Computed values

the potassium gold sulfide KAu3S2 (space group C2/m) was studied in HSE06@PBE, where its theoretical smallest direct gap equals 2.159 eV.
CdZnSe2 (space group P3m1) was studied in DFT (PBEsol), where its theoretical smallest direct gap equals 0.608 eV. Experiment gives CdZnSe2 (alloy, F-43m) a band gap of 2.1 eV (experimental value quoted from Adachi's 2009 compilation).
MoSeS (space group P-3m1) (biaxial ε∥ = -0.8%, (0001) plane) was studied in HSE06@PBE, where its theoretical smallest direct gap equals 1.293 eV.
ZrPb2O6 (space group C222) was studied in PW91, where its theoretical smallest direct gap equals 1.546 eV.
Within DFT (PBEsol), the scandium gallium aluminum nitride ScGa2AlN4 (space group Cmmm) is found to have a theoretical smallest direct gap of 0.490 eV.
Sc2O2Se (space group I4/mmm) was studied in GW (G0W0 from PBE), where its theoretical smallest direct gap equals 3.567 eV.
Within HSE06@PBE, hexagonal WO3 (space group P6/mmm) is found to have a theoretical smallest direct gap of 2.912 eV. Experiment gives WO3 (P21/c) a smallest direct gap of 3.5 eV (direct optical gap, photoelectrochemical).
Within rev-vdW-DF2, HfSiO4 (space group Cmmm) is found to have a theoretical smallest direct gap of 2.017 eV.
Within PW91, Ge5Si (space group P3m1) (biaxial ε∥ = -1%, (0001) plane) is found to have a theoretical smallest direct gap of 0.335 eV.
Within PBE0, C (space group Fd-3m) is found to have a theoretical smallest direct gap of 7.840 eV. Measurements on it find a smallest direct gap of 7.3 eV (diamond).
RbCl (space group P63/mmc) was studied in HSE06@PBE, where its theoretical smallest direct gap equals 5.882 eV. In experiments on RbCl (Fm-3m), the band gap is 8.5 eV.
Within HSE06@PBE, the indium gallium selenide InGa7Se8 (space group P3m1) (shear strain of +1.2% between the [1-100] and [0001] directions) is found to have a theoretical smallest direct gap of 1.518 eV.